DFT results

We ran HSE06+D3(BJ)-ATM on cubic Nb2Hg2O7 (space group Fd-3m) (+1% (001) biaxial strain, out-of-plane dimension fixed) and found that its calculated energy band gap is 2.00 eV. As measured, unstrained Nb2Hg2O7 (Fd-3m) has a band gap of 1.8 eV.
We ran DFT-PBEsol on monoclinic Sn2HfSiO8 (space group P2/m) (using the HfTi2SiO8 cell parameters) and found that its calculated energy band gap is 2.93 eV.
We ran DFT-PBE on stishovite (SiO2) (space group P42/mnm) and found that its cell volume per atom is 8.1 Å3/atom. Measurements on it find a volume of 7.77 Å³/atom (300 K, diffraction).
When monoclinic GaAlSc2O6 (space group Cm) (pressurized to 12 GPa) is calculated with MACE-MPA-0 (machine-learned potential), the cell volume per atom is 10.5 Å3/atom.
When Pt2In3 (space group P-3m1) is calculated with TPSS, the calculated energy band gap is 0.00 eV.
When tetragonal TiZrBa2O6 (space group P4mm) is calculated with DFT-PBEsol (remark: without LO-TO splitting), the ω_max(Γ) is 754 1/cm.
When orthorhombic InSc5N6 (space group Cmmm) (+1% biaxial strain parallel to (100)) is calculated with DFT (r2SCAN), the distance from In to its farthest first-shell neighbor is 2.366 Å and the out-of-plane strain ε_⊥ for the (100) orientation is -0.609 %.
We ran optB86b-vdW on trigonal VW3S5Se3 (space group P3m1) and found that its calculated energy band gap is 0.00 eV.
When orthorhombic B2NP (space group Pmm2) (pressurized to 0.5 GPa) is calculated with SevenNet-0+D3(BJ) (machine-learned potential) (remark: doubtful: it relaxed to a cell whose proportions differ from the given one's by over 8%), the cell volume per atom is 12.3 Å3/atom.
We ran DFT-PBEsol on hexagonal ordered FeSe0.5Te0.5 (space group P-6m2) and found that its magnetic moment per atom is 0.83 μB/atom.
We ran GLLB-SC on orthorhombic TiGeO4 (space group Pmmm) (uniaxial strain ∥ [100]: -2%) and found that its harmonic mean of the directional hole effective masses is 2.508 m₀.
When cubic GaBaLi3Te4 (space group P-43m) (using the Li3SrGaTe4 cell parameters) is calculated with hybrid DFT (HSE06), the calculated energy band gap is 2.36 eV.